First-principles data

At the the study of doping limits (r2SCAN, against HSE06's band edges) level, Ag2GeSe4Sr (space group I222, #23) shows a n-type doping limit below the conduction-band bottom of 0.80 eV and a p-type doping limit above the valence-band top of -1.18 eV. At the r2SCAN level, the (103) surface plane of ordered Zr0.75Ti0.25Zn (space group P4/mmm, #123) shows a work function of 4.01 eV. In the lab, Sb10Sr11 (I4/mmm) shows a volume of 33.36 Å³/atom (130 K, diffraction). According to r2SCAN+rVV10, Sb10Sr11 (space group Immm, #71) has a volume of 34.0 Å³/atom. In experiments on LuPO4 (I41/amd), the volume is 11.44 Å³/atom (298 K, diffraction). At the HSE06 level, zircon-type LuPO4 (space group I41/amd) shows a volume of 11.6 Å³/atom.